Crystal & Method & Calculated min. direct gap [eV] & observed \\
\hline
wurtzite GaSb & HSE06 hybrid DFT & 0.242 & GaSb (P63mc): band gap = 0.84 eV (nanostructure, monochromated valence EELS onset) \\